Crystal & Symmetry & System & Theory & Remark & Result & experiment \\
\hline
tetragonal HfTi$_{3}$Nb$_{2}$N$_{6}$ & #123 & Zr-on-Hf substitution, substituted fraction x = 1/4 & MACE-MPA-0 (machine-learned potential) & - & substitution energy E$_{sub}$ 0.30 eV & - \\
TiN & - & Lu-on-Ti substitution, substituted fraction x = 1/16 & GGA-PBEsol & - & substitution energy E$_{sub}$ 0.76 eV & - \\
(11$\bar{2}$0)-oriented rhombohedral ordered In$_{0.5}$Ga$_{0.5}$As surface & #166 & 9.6 Å thick film & r²SCAN & - & surface energy 0.30 J/m^2 & - \\
(0001)-oriented trigonal Ru$_{2}$Co surface & #164 & 12.6 Å thick film & MS-B86bl & - & magnetization M 0.62 Bohr magnetons per atom & - \\
(1 1 0)-oriented tetragonal TiAgZnIn surface & #99 & 8.4 Å thick film & HSEsol & - & average DOS within approximately ±0.2 eV of the Fermi level 0.455 states/eV per atom & - \\
NiAs-type AlP & - & Ru-on-Al substitution, substituted fraction x = 1/18 & SevenNet-l3i5 (machine-learned potential) & - & substitution energy E$_{sub}$ -0.41 eV & - \\
triclinic K$_{2}$LiAgTiS$_{4}$ & #1 & - & MACE-MPA-0+D3(BJ) (machine-learned potential) & - & θ$_{D}$ from elastic constants 233.9 K & - \\
cubic Rb$_{2}$ReCl$_{6}$ & #225 & - & r²SCAN & not the ground state & lattice parameter a 10.04 Å & a = 9.974 Å (290 K, powder X-ray diffraction) \\
orthorhombic Zn$_{3}$V$_{2}$O$_{8}$ & #64 & Co-on-vanadium substitution, substituted fraction x = 1/4 & PBEsol+U & - & net spin magnetisation per cell 4 Bohr magnetons; maximum local spin moment 2.662 Bohr magnetons & - \\
La2Se3 & P21/m & (001) surface, 8.4 Å film & HISS & - & ionisation energy 4.62 eV & - \\
rhombohedral La$_{6}$Ir$_{2}$CoAu & #146 & Ru-on-Ir substitution (next to 1 Au and 6 La), substituted fraction x = 1/6 & GGA-PBEsol & - & substitution energy E$_{sub}$ 1.04 eV & - \\
(1 1 0)-oriented tetragonal Ca$_{4}$AuZn surface & #123 & 10.3 Å thick film & HSE & - & work function φ 2.94 eV & - \\
layered perovskite Sr2RuO4 & I4/mmm & (100) surface, 3.8 Å film & HISS+SOC & doubtful & CBM depth below vacuum 2.76 eV & - \\
trigonal Sr$_{3}$Ga$_{3}$Si$_{2}$SbO$_{14}$ & #150 & Cd-on-Ga substitution, substituted fraction x = 1/6 & r²SCAN & - & net spin magnetisation per cell 1 Bohr magnetons; maximum local spin moment 0.221 Bohr magnetons & - \\
(11$\bar{2}$0)-oriented rhombohedral ordered InP$_{0.25}$As$_{0.75}$ surface & #166 & 9.9 Å thick film & GGA-PBEsol & - & average DOS within approximately ±0.2 eV of the Fermi level 0.432 states/eV per atom & - \\
(1 0 0)-oriented monoclinic Sr$_{2}$In$_{2}$O$_{5}$ surface & #12 & 9.6 Å thick film & r2SCAN+rVV10 & - & ionisation energy 4.18 eV & - \\